First-principles data

According to r2SCAN meta-GGA, ordered Mg0.5Cd0.25Zn0.25O (P4mm) (-4.5% biaxial strain in the (001) plane, other dimensions held) has an average nearest-neighbour interatomic distance of 2.038 Å, a d_min(Mg–first shell) of 1.973 Å and a distance from magnesium to the furthest atom in its first coordination sphere of 2.105 Å.
According to PET-OMat-S (machine-learned potential), Ta2Rh (I4/mcm) has a min. optical phonon freq. at Γ (imag. as negative) of 71.66 cm⁻¹.
At the DFT (PBEsol) level, NbVN2 (Pmm2) (3 + 3 superlattice) shows a volume per atom of 9.5 Å3/atom.
According to HSE06 hybrid DFT, CaIn2SnO6 (R3) (at 12 GPa) has a volume per atom of 12.1 Å3/atom.
According to optB88-vdW, BaCuSn3 (I4mm) has a N(E) within ~0.2 eV of EF of 0.305 states/eV per atom, a Voigt–Reuss–Hill shear modulus of 19.87 GPa, an aggregate Young's modulus Y (VRH) of 52.34 GPa, a stiffness matrix element C11 of 64.81 GPa, a stiffness matrix element C12 of 46.67 GPa and a stiffness matrix element C13 of 31.69 GPa.
At the DFT (PBEsol) level, Cd2Sn2As2BiSb (C2) shows a Voigt–Reuss–Hill shear modulus of 17.85 GPa, an aggregate Young's modulus Y (VRH) of 47.09 GPa, a maximum phonon frequency at Γ (simulation cell) of 199.9 cm⁻¹, a ΔE_mix vs. I212121 CdSnAsSb and I212121 CdSnAsBi of 0.699 meV per atom, a Poisson's ratio (Voigt–Reuss–Hill average) of 0.319 and a longitudinal wave speed cL in a polycrystal of 3.290 km s⁻¹.
According to DFT (PBEsol), RbScTeSe (P1) has a compression modulus of 36 GPa.
At the DFT (PBEsol) level, Al4GaN4As (Imm2) shows a min. optical phonon freq. at Γ (imag. as negative) of 85.79 cm⁻¹.
At the SevenNet-0 (machine-learned potential) level, In4BAs4Sb (R3m) shows a stiffness matrix element C44 of 10.28 GPa, a Poisson's ratio (Voigt–Reuss–Hill average) of 0.433, a calculated Vickers hardness (empirical relation) of 0.971 GPa, a longitudinal wave speed cL in a polycrystal of 3.173 km s⁻¹, an aggregate shear-wave velocity VS of 1.092 km s⁻¹ and a Debye temperature from elastic constants of 122.6 K.
According to DFT (PBEsol), MgYScHfO6 (R3) has a static εr of 16.8.
According to HSE06 hybrid DFT, TiRuIrSn (I-4m2) has a calculated electronic band gap of 0.00 eV.
At the rev-vdW-DF2 level, Sn2Cd4SeTe5 (P3m1) (remark: doubtful) shows a N(E) within ~0.4 eV of EF of 0.317 states/eV per atom.
At the HSE06+BSE level, CaIn2TiO6 (R3) (at 3 GPa) shows a lowest dipole-allowed exciton energy of 4.023 eV and a BSE refractive index at 589 nm of 2.257.
According to HLE17, KNa2SbO4 (I-42m) (remark: doubtful) has a harmonic average of the effective mass of holes over crystal directions of 6.064 m₀.
According to HISS, Ba2InO3F (P4/nmm) has a calculated minimum direct band gap of 5.525 eV.
At the HSE06 hybrid DFT level, copper(I) phosphide (Cu3P) (Pm-3m) shows a calculated electronic band gap of 1.44 eV.
According to r2SCAN+rVV10+SOC, SnPbGe10 (Cm) (remark: doubtful: it includes the strain energy of another functional's geometry) has a formation energy from the elements of 0.10 eV atom⁻¹.
At the r2SCAN meta-GGA level, 1T-VS2 (P-3m1) (+2.25% shear strain between [11-20] and [0001]) shows a magnetic moment per atom of 0.33 μB/atom.
At the DD-r2SCANH level, ordered Rb2Se0.5Te0.5 (P4/mmm) shows a calculated electronic band gap of 3.63 eV.
According to HSE06 hybrid DFT, Ga2S2Te (Cc) (-1.5% uniaxial strain along [100]) has a calculated minimum direct band gap of 2.667 eV, an E_strained − E_unstrained of 0.895 meV per atom and a stress along the uniaxial loading direction (positive for tension) of -0.743 GPa.
At the PET-OMat-S+D3(BJ) (machine-learned potential) level, ordered Cs1.5Rb0.5AgBi (Pm) shows a Voigt–Reuss–Hill shear modulus of 6.12 GPa, an aggregate Young's modulus Y (VRH) of 15.78 GPa, a Poisson's ratio (Voigt–Reuss–Hill average) of 0.290, a longitudinal wave speed cL in a polycrystal of 1.935 km s⁻¹, an aggregate shear-wave velocity VS of 1.052 km s⁻¹ and a Debye temperature from elastic constants of 100.5 K.
According to DFT (PBEsol), In4N3P (Cm) has a compression modulus of 105 GPa.
According to HSE06 hybrid DFT, ordered K0.25Rb0.75SrBi (I4mm) has a calculated minimum direct band gap of 1.223 eV.
According to HSE06 hybrid DFT, Mg3Sc2Ru (P4/mmm) (remark: without LO-TO splitting) has a highest Γ-point phonon frequency of 305 cm⁻¹.
According to TPSS, w-boron nitride (+1.5% shear strain between [11-20] and [1-100]) has a calculated minimum direct band gap of 8.614 eV. Experiment gives BN (hexagonal (h-BN), P63/mmc) a smallest direct gap of 6.4 eV (film, 300 K, photocurrent spectroscopy).
At the DSH level, ordered Mg0.75Zn0.25O (P-6m2) (+1.5% biaxial strain in the (0001) plane, other dimensions held) shows a calculated minimum direct band gap of 5.891 eV.
According to MS0, Mg3BeO4 (Cm) has a harmonic average of the effective mass of holes over crystal directions of 1.253 m₀.
According to GFN1-xTB (tight binding), In4AlP4Sb (R3m) (remark: without LO-TO splitting) has a highest Γ-point phonon frequency of 372 cm⁻¹.
At the HSE06 hybrid DFT level, CsScGeBr6 (P312) shows a calculated minimum direct band gap of 3.920 eV.
According to r2SCAN+rVV10, Ba2AgSbO6 (I4/m) has an electron band mass of 2.51 m₀.
According to WC, Hf3TaC4 (P4/mmm) has a formation energy from the elements of -0.94 eV atom⁻¹.
At the DFT (PBEsol) level, Mg3TiAg4 (P4/mmm) (remark: without LO-TO splitting) shows a highest Γ-point phonon frequency of 262 cm⁻¹.